Calculated properties

- LiLuCr₂O₈ [I4̄, #82]: r²SCAN calculated minimum direct energy gap 2.12 eV
- Ag₂PtBr₅ [P1̄, #2]: HSE calculated minimum direct energy gap 1.31 eV
- BiCuSeCl₂ [Pnma, #62]: HSE calculated minimum direct energy gap 1.80 eV [expt.: band gap 1.33 eV (powder, 300 K, diffuse reflectance)]
- K₂NaInAs₂ [Ibam, #72]: HSEsol calculated minimum direct energy gap 1.35 eV, crystallographic density D_x 3.54 g cm⁻³, formation energy with respect to competing phases 6 meV/atom [expt.: K2NaInAs2 (orthorhombic): density 3.461 g/cm³ (calculated from X-ray cell)]
- BaP₂N₄ [Ama2, #40]: HSE calculated minimum direct energy gap 4.93 eV
- LuTlPo₂ [P6₃/mmc, #194]: HSE calculated minimum direct energy gap 1.50 eV
- K2HfS3 [Cmc21]: HSE calculated minimum direct energy gap 2.92 eV
- SrSiAsP [I2₁2₁2₁, #24]: HSE calculated minimum direct energy gap 1.71 eV